Calculated properties

According to MACE-MPA-0 (machine-learned potential), Zr3Si3N8 (R3, #146) has an elastic constant C44 of 57.09 GPa, a Poisson's ratio (Hill average) of 0.282, a longitudinal speed of sound in a polycrystal of 6.788 km/s, a transverse speed of sound in a polycrystal of 3.742 km/s and an elastic Debye temperature of 543.5 K.
According to DFT (PBEsol), ordered Sc0.5Ga0.5N (P4/mmm, #123) (on the lattice of ScInN2) has an elastic constant C44 of 126.9 GPa.
According to DFT (LDA), rock-salt ScS has an elastic constant C44 of 39.31 GPa.
At the DFT (LDA) level, NaCuSe (P4/nmm) shows an elastic constant C44 of 22.94 GPa, a Poisson's ratio (Hill average) of 0.297, a longitudinal speed of sound in a polycrystal of 4.026 km/s, a transverse speed of sound in a polycrystal of 2.162 km/s and an elastic Debye temperature of 276.4 K.
According to rev-vdW-DF2, Ge2TeSe (P4/mmm) has an elastic constant C44 of 26.11 GPa, a Poisson's ratio (Hill average) of 0.191, a longitudinal speed of sound in a polycrystal of 4.317 km/s, a transverse speed of sound in a polycrystal of 2.668 km/s and an elastic Debye temperature of 300.7 K.
When Mo (Im-3m) is measured, the C44 is 110 GPa (bcc). At the DFT (r2SCAN) level, Mo shows an elastic constant C44 of 101.8 GPa.
At the PET-OMAD-S (machine-learned potential) level, MgZnSn2O6 (R3, #146) shows an elastic constant C44 of 50.20 GPa.
According to PET-OMat-S (machine-learned potential), Nb2RuCu (P4/mmm, #123) has an elastic constant C44 of 87.59 GPa, a Poisson's ratio (Hill average) of 0.365, a longitudinal speed of sound in a polycrystal of 5.337 km/s, a transverse speed of sound in a polycrystal of 2.458 km/s and an elastic Debye temperature of 329.3 K.
According to SevenNet-l3i5 (machine-learned potential), CdZnSi2O6 (R3) has an elastic constant C44 of 29.26 GPa, a Poisson's ratio (Hill average) of 0.289, a longitudinal speed of sound in a polycrystal of 6.130 km/s, a transverse speed of sound in a polycrystal of 3.337 km/s and an elastic Debye temperature of 504.4 K.
At the SevenNet-l3i5 (machine-learned potential) level, Au2CuIn (P3m1, #156) shows an elastic constant C44 of 19.81 GPa, a Poisson's ratio (Hill average) of 0.445, a longitudinal speed of sound in a polycrystal of 2.821 km/s, a transverse speed of sound in a polycrystal of 0.885 km/s and an elastic Debye temperature of 114.4 K.
According to PET-OMat-S (machine-learned potential), CuPTe2 (R-3m) has an elastic constant C44 of 37.41 GPa, a Poisson's ratio (Hill average) of 0.310, a longitudinal speed of sound in a polycrystal of 4.034 km/s, a transverse speed of sound in a polycrystal of 2.116 km/s and an elastic Debye temperature of 251.6 K.
According to MACE-MPA-0 (machine-learned potential), HgPbSTe (P3m1, #156) has an elastic constant C44 of 5.63 GPa.
In experiments on Pt (Fm-3m), the C44 is 76.5 GPa (single crystal, 300 K), the Poisson's ratio is 0.39 (fcc, 293 K), the longitudinal speed of sound is 3.96 km/s (polycrystal, 293 K), the transverse speed of sound is 1.67 km/s (polycrystal, 293 K) and the Debye temperature is 234 K (fcc, bulk value). At the DFT (PBE) level, Pt shows an elastic constant C44 of 73.73 GPa, a Poisson's ratio (Hill average) of 0.394, a longitudinal speed of sound in a polycrystal of 4.005 km/s, a transverse speed of sound in a polycrystal of 1.679 km/s and an elastic Debye temperature of 226.4 K.
At the PET-OMAD-S+D3(BJ) (machine-learned potential) level, InGa3Se3S (P3m1, #156) shows an elastic constant C44 of 14.25 GPa and a Poisson's ratio (Hill average) of 0.264.
When RuAl2 (orthorhombic TiSi2 type, Fddd) is measured, the Debye temperature is 520 K (ceramic, from elastic constants, ultrasonic pulse echo). At the r2SCAN+rVV10 level, RuAl2 (I4/mmm) shows an elastic constant C44 of 186.2 GPa, a Poisson's ratio (Hill average) of 0.202, a longitudinal speed of sound in a polycrystal of 7.710 km/s, a transverse speed of sound in a polycrystal of 4.712 km/s and an elastic Debye temperature of 648.0 K.
At the PET-MAD-S 1.6 (machine-learned potential) level, NaSnIBr2 (P4/mmm, #123) shows an elastic constant C44 of 2.84 GPa.
According to MACE-MPA-0+D3(BJ) (machine-learned potential), Zn2GeSnO6 (R3, #146) has an elastic constant C44 of 28.93 GPa, a Poisson's ratio (Hill average) of 0.361, a longitudinal speed of sound in a polycrystal of 5.982 km/s, a transverse speed of sound in a polycrystal of 2.788 km/s and an elastic Debye temperature of 421.7 K.
At the MACE-MPA-0 (machine-learned potential) level, CuAlO2 (R3m, #160) shows an elastic constant C44 of 22.84 GPa.
According to PET-OMat-S (machine-learned potential), Ca2FeNiO6 (P4/mmm, #123) has an elastic constant C44 of 51.78 GPa.
At the GFN1-xTB (tight binding) level, CuPt-type In0.5Ga0.5P shows an elastic constant C44 of 29.17 GPa, a Poisson's ratio (Hill average) of 0.300, a Vickers hardness (empirical estimate) of 4.913 GPa, a longitudinal speed of sound in a polycrystal of 5.185 km/s, a transverse speed of sound in a polycrystal of 2.769 km/s and an elastic Debye temperature of 318.8 K.
At the PBE+D3(BJ) level, antifluorite Li2Se shows an elastic constant C44 of 32.22 GPa, a Poisson's ratio (Hill average) of 0.200, a longitudinal speed of sound in a polycrystal of 5.051 km/s, a transverse speed of sound in a polycrystal of 3.093 km/s and an elastic Debye temperature of 397.5 K.
According to DFT (PBEsol), Al8P3NAs4 (R3m) (remark: doubtful) has an elastic constant C44 of 38.36 GPa, a Poisson's ratio (Hill average) of 0.295, a Vickers hardness (empirical estimate) of 5.946 GPa, a longitudinal speed of sound in a polycrystal of 6.475 km/s, a transverse speed of sound in a polycrystal of 3.491 km/s and an elastic Debye temperature of 427.5 K.
At the PET-OMAD-S (machine-learned potential) level, Li3PTe4 (I-42m, #121) (remark: doubtful: it relaxed to a cell whose proportions differ from the given one's by over 8%) shows an elastic constant C44 of 11.88 GPa.
When V2O3 (phase not stated) is measured, the Debye temperature is 610 K (150 to 273 K, calorimetric). When V2O3 (α-Al2O3 type (trigonal), R-3c) is measured, the Poisson's ratio is 0.294 (single crystal, 298 K, Hill average, ultrasonic pulse), the longitudinal speed of sound is 7.517 km/s (single crystal, 273 K, Hill average, ultrasonic pulse) and the transverse speed of sound is 4.058 km/s (single crystal, 273 K, Hill average, ultrasonic pulse). At the PET-OMAD-S (machine-learned potential) level, V2O3 (R-3m) shows an elastic constant C44 of 16.70 GPa, a Poisson's ratio (Hill average) of 0.368, a longitudinal speed of sound in a polycrystal of 6.354 km/s, a transverse speed of sound in a polycrystal of 2.899 km/s and an elastic Debye temperature of 371.0 K.
According to DFT (PBEsol), Y2Sc5GaN8 (P4/mmm) has an elastic constant C44 of 139.9 GPa, a Poisson's ratio (Hill average) of 0.217, a longitudinal speed of sound in a polycrystal of 8.594 km/s, a transverse speed of sound in a polycrystal of 5.164 km/s and an elastic Debye temperature of 746.1 K.
At the PET-OMat-S+D3(BJ) (machine-learned potential) level, MoSSe (P-3m1) shows an elastic constant C44 of 13.23 GPa and a Poisson's ratio (Hill average) of 0.249.
At the MACE-MPA-0 (machine-learned potential) level, NaCu3OS (R3m) shows an elastic constant C44 of 5.51 GPa, a Poisson's ratio (Hill average) of 0.448, a longitudinal speed of sound in a polycrystal of 3.659 km/s, a transverse speed of sound in a polycrystal of 1.127 km/s and an elastic Debye temperature of 143.8 K.
According to PET-OMat-S (machine-learned potential), PtCo2Ni (P3m1) has an elastic constant C44 of 67.64 GPa, a Poisson's ratio (Hill average) of 0.309, a longitudinal speed of sound in a polycrystal of 5.131 km/s, a transverse speed of sound in a polycrystal of 2.698 km/s and an elastic Debye temperature of 388.7 K.
At the DFT (PBE) level, Sr3CdF8 (Pm-3m, #221) shows an elastic constant C44 of 19.50 GPa, a Poisson's ratio (Hill average) of 0.334, a longitudinal speed of sound in a polycrystal of 4.809 km/s, a transverse speed of sound in a polycrystal of 2.399 km/s and an elastic Debye temperature of 318.1 K.
According to SevenNet-l3i5 (machine-learned potential), CeNO4 (I41/amd, #141) has an elastic constant C44 of 44.96 GPa, a Poisson's ratio (Hill average) of 0.375, a longitudinal speed of sound in a polycrystal of 5.245 km/s, a transverse speed of sound in a polycrystal of 2.345 km/s and an elastic Debye temperature of 344.1 K.
According to DFT (PBEsol), VMn (Pm-3m) has an elastic constant C44 of 95.82 GPa, a Poisson's ratio (Hill average) of 0.290, a longitudinal speed of sound in a polycrystal of 7.546 km/s, a transverse speed of sound in a polycrystal of 4.104 km/s and an elastic Debye temperature of 605.3 K.
At the PET-OMAD-S (machine-learned potential) level, Ga3AsSb2 (I-4m2) shows an elastic constant C44 of 39.43 GPa, a Poisson's ratio (Hill average) of 0.261, a Vickers hardness (empirical estimate) of 4.536 GPa, a longitudinal speed of sound in a polycrystal of 4.106 km/s, a transverse speed of sound in a polycrystal of 2.335 km/s and an elastic Debye temperature of 259.2 K.